Computed values

Within PBEsol, Pt₂Rh₃Al₅ (space group P4/mmm) (remark: doubtful: the cell is unstable against strain in DFT) is found to have an elastic stiffness c11 of 200.6 GPa, an elastic stiffness c12 of 264.7 GPa, an elastic stiffness c13 of 145.7 GPa, an elastic stiffness c33 of 358.2 GPa and an elastic stiffness c44 of 101.7 GPa.

Within MACE-MPA-0 (machine-learned potential), TaMo₃N₄ (space group P3̄m1) (remark: without LO-TO splitting) is found to have a highest-frequency Γ mode without LO–TO splitting of 589 cm⁻¹.

Within PET-OMat-S (machine-learned potential), Zr4CuPdAs6 (space group I-42m) is found to have a formation energy of -0.76 eV per atom.

fluorite-type CrO2 (space group Fm-3m) was studied in PBEsol, where its mean atomic volume equals 8.4 Å3/atom. Measurements on CrO2 (P42/mnm) find a volume of 9.50 Å³/atom (diffraction).

Within MACE-MPA-0 (machine-learned potential), MnRu₃Sn₈ (space group P422) is found to have a K_0 of 104 GPa.

RbIn₄I₅ (space group I4/m) (biaxial ε_∥ = +2.25%, (001) plane) was studied in HSE06, where its lattice constant a equals 11.51 angstrom, its lattice parameter c equals 7.087 angstrom, its mass density equals 4.169 g cm⁻³, its mean nearest-neighbor separation equals 3.499 angstrom, its d_min(Rb–first shell) equals 3.544 angstrom and its maximum first-shell bond length around rubidium equals 3.769 angstrom.

Li₂MgSnSe₄ (space group P2/m) was studied in HSE06, where its calculated direct band gap equals 0.966 eV and its m_h* (harmonic average over directions) equals 0.579 m_e. Experimentally, Li2MgSnSe4 (orthorhombic diamond-like, Pmn21) has a band gap of 2.62 eV (powder, 300 K, UV-vis-NIR diffuse reflectance).

Within PBEsol, Ba₂HfMnO₆ (space group Fm3̄m) (remark: not the ground state) is found to have a magnetic moment per atom of 0.30 μB/atom.

Na₂Pd₃O₄ (space group Immm) was studied in PBEsol (remark: without LO-TO splitting), where its highest-frequency Γ mode without LO–TO splitting equals 567 cm⁻¹.

Ba₃SrNb₂O₉ (space group P3̄m1) (biaxial ε_∥ = -3%, (101̄0) plane) was studied in r²SCAN, where its lowest zone-centre optic mode frequency (negative when imaginary) equals -115.7 cm⁻¹.

Within r²SCAN, MgMnP (space group P4/nmm) is found to have a formation energy of -0.57 eV per atom.

TiRu3 (space group P63/mmc) was studied in LDA, where its DOS within ~0.2 eV of E_F equals 1.153 states/eV per atom.

In₅AlP₄As₂ (space group P3m1) was studied in evGW0@r²SCAN, where its calculated direct band gap equals 1.260 eV.

Within rev-vdW-DF2, Nb3In (space group Cmmm) is found to have a DOS within ~0.2 eV of E_F of 0.942 states/eV per atom.

chalcopyrite AgInS₂ (space group I4̄2d) (biaxial ε_∥ = -3%, (001) plane) was studied in GAM, where its E(ε) − E(0) equals 6.926 meV per atom and its mean in-plane stress (negative in compression) equals -1.370 GPa.

PtCd₅ (space group P6̄m2) was studied in LDA, where its DOS within ~0.2 eV of E_F equals 0.308 states/eV per atom.